Computed values

At the r2SCAN level, Gd2OsIn8 (P4/mmm) shows a largest atomic moment of 7.19 μB, a magnetisation of 0.00 T, a size of the spin polarisation at Fermi level of 0.0 % and a lead of parallel spins over the best other order of -16 meV per magnetic atom.
At the r2SCAN level, tetragonal YPt2Ga2 (P4/nmm) shows a formation energy of -1.05 eV per atom.
According to PBEsol, CaBeF4 (I41/a) has a rise of pressure for each kelvin at fixed volume and 300 K by PBEsol of 4.13 MPa/K.
According to an independent-particle absorption spectrum (r2SCAN, shifted to HSE06's gap), cubic K2NaAlH6 (Fm-3m) (gap: HSE06, wavelength: 589, thickness: 500) has a computed height of the onset of absorption above the band gap of 1.71 eV, a spread of the onset of absorption between polarisations of 0.00 eV, an absorption coefficient at 589 nm of 0.00 per μm, a limiting solar efficiency of a film 500 nm thick of 0.0 %, a refractive index at 589 nm of 1.77 and a birefringence at 589 nm of 0.000.
At the r2SCAN level, Pd2AgSn (Fm-3m) shows a density of 10.92 g/cm³, an energy above competing phases of 18 meV/atom, a cohesive energy of 3.96 eV/atom and a states at Fermi level of 0.36 per eV per atom.
According to r2SCAN, hexagonal LiScCl2 (P63/mmc) has a magnetic moment of 0.00 μB per atom.
At the r2SCAN level, hexagonal UCuSn (P63mc) shows a formation energy of -0.22 eV per atom.
According to r2SCAN, WMoO3N (Pc) has a largest atomic moment of 1.28 μB, a magnetisation of 0.00 T and a lead of parallel spins over the best other order of -190 meV per magnetic atom.
As measured, ReO2 (Pbcn) has a volume of 10.41 Å³/atom (diffraction). According to PBE, alpha-ReO2 has a volume of 11.0 Å³ per atom.
At the r2SCAN level, cubic Cs3AlBrCl5 (F-43m) shows a volume of 35.8 Å³ per atom.
At the r2SCAN+U level, monoclinic Li2FeF4 (P21/c) shows a volume of 11.5 Å³ per atom.
At the HSE06 level, rhombohedral CdAlSbTe (R3m) shows a computed band gap of 1.78 eV.
At the r2SCAN+U level, monoclinic AgFeCl6 (P2/m) shows a density of 3.09 g/cm³ and an energy above competing phases of 43 meV/atom.
At the r2SCAN+rVV10 level, hexagonal KPbBi (P63mc) shows a Debye mean of the sound speeds of 1.47 km/s, a highest sound speed in any direction of 2.47 km/s, a lowest sound speed in any direction of 1.12 km/s, an acoustic impedance of a polycrystal of 15.3 MRayl and a least lattice thermal conductivity at 300 K by Cahill's model of 0.24 W/(m K).
At the r2SCAN level, monoclinic Rb2BiO3 (C2) shows a magnetic moment of 0.00 μB per atom.
At the r2SCAN level, rhombohedral LiYSe2 (R-3m) shows a volume of 23.2 Å³ per atom.
According to PBE, tetragonal ZrVSi (P4/nmm) has a bulk modulus of 156 GPa.
According to HSE06, trigonal CsAlMo2O8 (P-3m1) has a computed band gap of 5.59 eV.
When BaIBr (Pnma) is measured, the density is 5.2 g/cm³ (single crystal, Eu-doped). According to rev-vdW-DF2, trigonal BaIBr (P3m1) has a density of 4.21 g/cm³ and an energy above competing phases of 153 meV/atom.
At the r2SCAN+U level, tetragonal Na2Li3Mn3O8 (P-4) shows a density of 3.51 g/cm³ and an energy above competing phases of 239 meV/atom.
At the r2SCAN+rVV10 level, triclinic Ta7Te24I10 (P-1) shows a density of 6.71 g/cm³, an energy above competing phases of 1 meV/atom, a cohesive energy of 3.59 eV/atom and a states at Fermi level of 0.21 per eV per atom.
According to r2SCAN, tetragonal Fe3Ge (I4/mmm) has a formation energy of -0.03 eV per atom.
According to r2SCAN, orthorhombic ThMnNi4 (Cmmm) has an energy above competing phases of -16 meV/atom and a states at Fermi level of 0.48 per eV per atom.
At the r2SCAN level, CsVWO6 (Imma) shows a magnetic moment of 0.00 μB per atom.